Calculated properties

compound & space group & functional & result & measured \\
\hline
KAuI₃ & P2₁/c & r²SCAN+rVV10 & atomic volume 38.5 Å³/atom & volume = 39.01 Å³/atom (diffraction) \\
Pb₂CrO₅ & C2/m & PBE & atomic volume 17.2 Å³/atom & volume = 16.09 Å³/atom (diffraction) \\
MgCoO₂ & C2/m & r2SCAN & crystallographic density Dx 5.10 g/cc; energy above the lowest-energy combination of other phases 63 meV/atom; E_coh 5.05 eV per atom & - \\
HgTe & C2/c & r2SCAN & crystallographic density Dx 8.24 g/cc; energy above the lowest-energy combination of other phases 43 meV/atom; E_coh 1.52 eV per atom & HgTe (F-43m): cohesive energy = 1.6 eV per atom (298 K); HgTe (phase not stated): density = 8.1 g/cm³ (4 K) \\